VS [P-6m2, hexagonal] by rSCAN -> density of states within about 0.2 eV of the Fermi level 0.738 states/eV per atom, mean Fermi velocity 3.533 10⁵ m/s
Ti3Ru2CoAl3 [P-62m, hexagonal] by PBEsol+DMFT -> calculated band gap 0.00 eV
La2Ag3Al [Cm, monoclinic] by PET-OMat-S (machine-learned potential) -> shear modulus (Hill average) 15.85 GPa, Young's modulus (Hill average) 43.36 GPa, Poisson's ratio (Hill average) 0.368, longitudinal speed of sound in a polycrystal 3.264 km/s, transverse speed of sound in a polycrystal 1.492 km/s, elastic Debye temperature 172.6 K
MnRh2Al3 [P4/mmm], +1% biaxial strain in the (110) plane by TPSS -> density of states within about 0.2 eV of the Fermi level 0.310 states/eV per atom, spin polarisation near the Fermi level 0.32 %, largest spin moment on one atom 2.427 μB
ordered Ga0.8Al0.2P [I-4, tetragonal] by r2SCAN -> calculated smallest direct gap 2.508 eV
HfRhPt [Imm2, orthorhombic] by MS-PBEl -> volume 16.2 Å³ per atom
GaS [Pnnm, orthorhombic] by WC -> calculated band gap 1.94 eV [expt.: GaS (phase not stated): band gap 2.5 eV (indirect, bulk)]
VCoGe [P6_3/mmc, hexagonal], (0001) plane strained biaxially by -1.6% by WC -> calculated band gap 0.00 eV
MgYSn2 [P4/mmm, tetragonal], applied [001]–[110] shear of +2.25% by optB88-vdW -> density of states within about 0.2 eV of the Fermi level 0.465 states/eV per atom, mean Fermi velocity 7.272 10⁵ m/s, energy relative to the unstrained cell 0.800 meV/atom, shear stress 0.426 GPa
ScMoN3 [Cmcm, orthorhombic], with the lattice vectors of YMoN3 by HSE06 -> calculated band gap 1.40 eV
TaMo4VC3 [P3m1, trigonal] by HSE06 -> density of states within about 0.2 eV of the Fermi level 0.296 states/eV per atom
NbFeNiIn [Imm2, orthorhombic] by r²SCAN+rVV10 -> net magnetic moment 0.51 μB per atom
MgSn2S2Se [I4/mmm] by PBEsol -> hole mass (harmonic mean over directions) 0.150 m_e, median energy of the optical transitions 2.322 eV
BiTeI [C2/m] by rVV10 -> formation energy -0.49 eV per atom [expt.: BiTeI (P3m1): formation enthalpy -82.58 kJ/mol (298 K, EMF data of Aliev and Babanly 2008)]
In2GaP3 [P3m1, trigonal] by MACE-MPA-0 (machine-learned potential) -> volume 24.8 Å³ per atom
NiCN2 [R-3m, rhombohedral], -4.5% biaxial (0001) strain at constant perpendicular cell length by LDA -> largest spin moment on one atom 0.974 μB
ordered In0.75Ga0.25P [Amm2, orthorhombic] by r²SCAN+D3(BJ)-ATM -> calculated smallest direct gap 1.020 eV [expt.: In0.75Ga0.25P (P63mc): band gap 1.6 eV (nanostructure, 10 K, photoluminescence assigned to band-to-band emission)]
K2SrSiO4 [I-42m, tetragonal] by PBEsol -> volume 16.5 Å³ per atom
CsK2AgO2 [I4/mmm, tetragonal] by HSE06 -> calculated smallest direct gap 2.936 eV, hole mass (harmonic mean over directions) 2.253 m_e
Ba2Lu2O5 [P4/mmm, tetragonal], P = 4 GPa by DSH+SOC -> calculated smallest direct gap 4.747 eV
CrMn2Ni [Fm-3m, cubic] by PBEsol (remark: doubtful) -> lattice constant a 5.645 Å, density 8.143 g/cm³, mean distance to the nearest neighbour 2.445 Å, shortest distance from Mn to its first shell of neighbours 2.445 Å, longest distance from Mn to its first shell of neighbours 2.445 Å
Cs2AgCl7 [I4/mmm] by r²SCAN+D4 -> volume 30.6 Å³ per atom
zhangpeishanite (BaFCl), applied [001]–[110] shear of +1.2% by vdW-DF-cx -> calculated band gap 5.84 eV
ordered K0.5Na0.5MgP [P4mm, tetragonal] by CAM-B3LYP -> calculated smallest direct gap 4.970 eV
HgLaScCd [F-43m, cubic] by HSE03 -> density of states within about 0.2 eV of the Fermi level 0.906 states/eV per atom, mean Fermi velocity 3.471 10⁵ m/s, shear modulus (Hill average) 24.32 GPa, Young's modulus (Hill average) 64.36 GPa, elastic constant C11 82.99 GPa, elastic constant C12 49.42 GPa
RbAgSe [P4/nmm, tetragonal] by PET-OMat-S (machine-learned potential) -> lowest optical phonon at the zone centre (negative if imaginary) 34.05 cm⁻¹
InBAl6N8 [P3m1, trigonal] by PBEsol (remark: doubtful) -> mean electronic relative permittivity 5.131, long-wavelength refractive index (mean over directions) 2.265
Zn6Te5S [Cm, monoclinic], (001) plane strained biaxially by +2% by rVV10 -> energy relative to the unstrained cell 6.075 meV/atom, mean in-plane stress, positive in tension 1.699 GPa
fluorite-type PtAl2, +1.2% axial strain in the [111] direction by MEAM (force field) -> energy relative to the unstrained cell 1.758 meV/atom, uniaxial stress, positive in tension 2.612 GPa
ordered In0.5Ga0.5Te0.5S2.5 [P1, triclinic] by r2SCAN -> volume 27.9 Å³ per atom
MoCu3Al2 [P4/mmm, tetragonal] by r2SCAN -> lowest optical phonon at the zone centre (negative if imaginary) 115.1 cm⁻¹
AgIn3P2Se2 [P-4m2, tetragonal] by HSE06 -> calculated smallest direct gap 0.983 eV